DFT results

optB88-vdW predicts that Te (C2) has a volume of 34.7 Å³/atom. When Te (P3221) is measured, the volume is 33.77 Å³/atom (diffraction). DFT (r2SCAN) gives PtMo₅Nb₆ (Immm) a volume of 16.6 Å³/atom.